Computed values

formula & space group & case & method & calculated minimum direct band gap [eV] & lab value \\
\hline
Nb2O6Sr & C2/m & - & hybrid DFT (HSE06) & 5.286 & Nb2O6Sr (P21/c): band gap = 4.18 eV (powder, UV-vis diffuse reflectance absorption edge) \\
Ge4SeSn2Te5 & P3m1 & - & hybrid DFT (HSE06) & 0.634 & - \\
CdI2-type S2Si & - & +1% strain along [11-20], no Poisson relaxation & HSE06+D3(BJ) & 2.845 & - \\
Ba2Br5ClInTl & P1 & in the Sr2TlInBr5Cl lattice & hybrid DFT (HSE06) & 4.080 & - \\
SnCl3 & C2/m & - & DFT (LDA) & 2.485 & - \\
CdMg2O3 & P-3m1 & biaxially strained by +1.6% in the (10-10) plane & DFT (PBEsol) & 1.966 & - \\
Bi2O5Si & Cmc2_1 & under +3.6% shear between [001] and [010] & DD-RSH-CAM+SOC & 4.668 & - \\
ordered Sn0.25Si0.75 & Pmmn & biaxially strained by -1.5% in the (010) plane & evGW0@r²SCAN & 0.797 & - \\
HfSn2GeO8 & P2/m & - & hybrid DFT (HSE06) & 3.481 & - \\
AsB2Sb & R3m & -1.5% strain applied along the [1-100] axis & evGW0@r²SCAN & 2.281 & - \\
Sn2Ge2STe3 & R3m & - & DFT (LDA) & 0.549 & - \\
ordered In0.5Al0.5N & P3m1 & +1.5% strain along [0001], no Poisson relaxation & hybrid DFT (HSE06) & 1.619 & In0.5Al0.5N (alloy, wurtzite, P63mc): optical gap = 2.56 eV (film, sputtered on sapphire, degenerate n-type 10^20-10^21 cm-3, Burstein-Moss shifted) \\